{"compound": "hcp Mg", "space_group": "P63/mmc", "system": "+1.5% uniaxial strain along [11-20]", "method": "GGA-PBE", "density of states within about 0.2 eV of the Fermi energy [states/eV per atom]": 0.422}
{"compound": "FeTaO2S2", "space_group": "P2/m, #10", "method": "PET-OMat-S (machine-learned potential)", "elastic-constant Debye temperature TD [K]": 379.7}
{"compound": "CaSrSn2O6", "space_group": "Fm-3m", "method": "rigid-ion Morse (force field)", "G_VRH [GPa]": 93.62, "isotropic Young's modulus in the Voigt–Reuss–Hill (VRH) scheme [GPa]": 234.3, "C11 [GPa]": 300.9, "C12 [GPa]": 85.20, "C44 [GPa]": 85.18, "VRH Poisson's ratio": 0.251}
{"compound": "La2Sc2InN5", "space_group": "C2/m, #12", "method": "DFT-LDA", "cell volume per atom [A^3/atom]": 14}
{"compound": "Li3PO4 (lithium phosphate)", "space_group": "I4/mmm, #139", "method": "PBE+rVV10L", "theoretical band gap Eg [eV]": 2.6, "observed": "Li3PO4 (Pnma): optical gap 8.16 eV (single crystal, 293 K, optical absorption edge at K = 100 cm-1)"}
{"compound": "PbSiSb2", "space_group": "R3m", "method": "GGA-PBE", "density of states within about 0.2 eV of the Fermi energy [states/eV per atom]": 0.401, "average vF [10⁵ m/s]": 6.666}
{"compound": "Ag2HgGeS4", "space_group": "I-4, #82", "method": "PBE+D3(BJ)", "enthalpy of formation [eV per atom]": -0.3}
{"compound": "HfSnS2Se2", "space_group": "P3m1, #156", "system": "pressure: 2 GPa", "method": "PBE+D3(BJ)", "cell volume per atom [A^3/atom]": 23}
{"compound": "Cs2AuCuO4", "space_group": "Amm2, #38", "method": "PBEsol+U", "harmonic mean of the directional hole effective masses [mₑ]": 1.959}
{"compound": "TaP", "space_group": "P63/mmc", "method": "revPBE", "density of states within about 0.2 eV of the Fermi energy [states/eV per atom]": 0.360, "average vF [10⁵ m/s]": 3.675}
{"compound": "BaSr2Sn3O6", "space_group": "C2, #5", "system": "ε_biax = -2.4% in the (001) plane", "method": "HSE03", "theoretical minimum vertical band gap [eV]": 0.561}
{"compound": "Cs2CuInI6", "space_group": "Fm-3m, #225", "method": "GGA-PBE", "lattice constant a [Å]": 11.78, "density [g cm⁻³]": 4.894, "average nearest-neighbour interatomic distance [Å]": 3.137, "minimum first-shell distance around Cu [Å]": 2.857, "maximum distance from Cu to its first-shell neighbors [Å]": 2.857}
{"compound": "SrZn2Sb2", "space_group": "P-3m1, #164", "system": "pressure: 2 GPa", "method": "GGA-PBEsol", "cell volume per atom [A^3/atom]": 25, "observed": "SrZn2Sb2 (P-3m1) at ambient pressure: volume 27.06 Å³/atom (diffraction)"}
{"compound": "NbWS2Se2", "system": "2D sheet", "method": "GGA-PBE", "density of states within about 0.2 eV of the Fermi energy [states/eV per atom]": 0.497}
{"compound": "TaTiCSi", "space_group": "R3m, #160", "method": "GGA-PBEsol", "density of states within about 0.2 eV of the Fermi energy [states/eV per atom]": 0.613}
{"compound": "Sc4InN5", "space_group": "C2/m, #12", "system": "(001)-plane biaxial strain: +2%, cell clamped out of plane", "method": "r²SCAN", "remark": "doubtful", "ΔE vs. the undeformed cell [meV/atom]": 13.31}